B2 LaHg, +1.5% biaxial strain in the (001) plane by DFT-r2SCAN => cell volume per atom 29.9 Å3/atom [experiment: unstrained LaHg (Pm-3m): volume 28.25 Å³/atom (diffraction)]
Li2Mn2CoO8 in C2/m, +1% biaxial strain in the (001) plane by MACE-MPA-0 (machine-learned potential) => cell volume per atom 10.6 Å3/atom